SCAN gives PdIrGe [No. 194] (at p = 8 GPa) a theoretical band gap of 0.00 eV. Experiment gives Mg2Si (Fm-3m) a volume of 21.34 Å³/atom (diffraction). PBE predicts that antifluorite dimagnesium silicide has a volume of 21.4 Å³/atom. SevenNet-l3i5 (machine-learned potential) gives Pb3SnTi2O9 [Pmm2] (remark: without LO-TO splitting) a top optical phonon of 768 cm-1. MACE-MPA-0 (machine-learned potential) predicts that Cu3HgC [No. 221] has a volume of 12.8 Å³/atom. Experimentally, HfRu (Pm-3m) has a volume of 16.90 Å³/atom (diffraction). WC gives CsCl-type HfRu a volume of 16.6 Å³/atom. PBEsol gives PdNiGe2 [No. 26] ((001) plane strained biaxially by -1.5%) a volume of 14.3 Å³/atom. PBEsol predicts that Pb2CoVO6 [Pmm2] has a largest spin moment on one atom of 2.789 μB. r²SCAN predicts that VHfSSe3 [No. 156] (non-spin-polarized) (remark: doubtful: it includes the strain energy of another functional's geometry) has an energy relative to the ferromagnetic start of 290.3 meV per V atom. PBEsol predicts that ordered LiFeP0.5As0.5 [No. 99] (ferromagnetic order) (remark: doubtful: it includes the strain energy of another functional's geometry) has an energy of formation of -0.57 eV/atom. r²SCAN gives Ni2Ge (dinickel germanide) [No. 194] (at p = 4.5 GPa) a change in volume of -2.156 %. PBE predicts that Al5InSb6 [No. 157] ((0001) plane strained biaxially by +2%) has a volume of 32.3 Å³/atom. LAK predicts that ScTaAl2 [No. 31] ((001) plane strained biaxially by +2%, remaining dimensions unchanged) has a density of states within about 0.2 eV of the Fermi level of 0.539 states/eV per atom. PBE gives HfTi2VSe8 [P2] a net moment of 0.09 μB/atom. LDA gives PbSi3C3Sn [No. 156] a density of states within about 0.2 eV of the Fermi level of 0.237 states/eV per atom. WC predicts that HfWO5 [No. 107] has a theoretical smallest direct gap of 1.541 eV. PET-OMat-S (machine-learned potential) gives Sr2CoMoO6 [No. 225] (at p = 2 GPa) a volume of 12.5 Å³/atom.